[r2SCAN meta-GGA] GeTiO3, sheet: conduction band minimum below the vacuum level = 4.04 eV
[revPBE] VNbO4 (space group Imm2): total magnetic moment per atom = 0.33 μB per atom
[DFT (PBEsol)] palladium (Pd) (space group Fm-3m): average nearest-neighbor distance = 2.743 Å, unit-cell edge length a = 3.880 Å, Pd-site bond length averaged over the 12 nearest neighbours = 2.743 Å [measured: a = 3.891 Å]
[DFT (PBE)] orthorhombic zinc germanium nitride, -0.5% (100) biaxial strain: E_strained − E_unstrained = 0.772 meV atom⁻¹, ⟨σ_∥⟩ (tension positive) = -1.728 GPa
[DFT (PBE)] TiPt7Si5Ge3 (space group Pm) (remark: doubtful: it includes the strain energy of another functional's geometry): formation energy per atom = -0.54 eV/atom
[PBE+D3(BJ)] ordered NaCl0.8Br0.2 (space group R-3m), +2.4% (0001) biaxial strain: calculated band gap = 4.35 eV
[WC] ordered Zr0.5Ti0.5N (space group P4/mmm), [001] axis strained uniaxially by +0.5%: electronic DOS in a window of about ±0.2 eV centered on the Fermi energy = 0.430 states/eV per atom
[DFT-LDA] CoCu (space group P-6m2), +2% uniaxial strain along [11-20]: V/N = 10.7 Å3/atom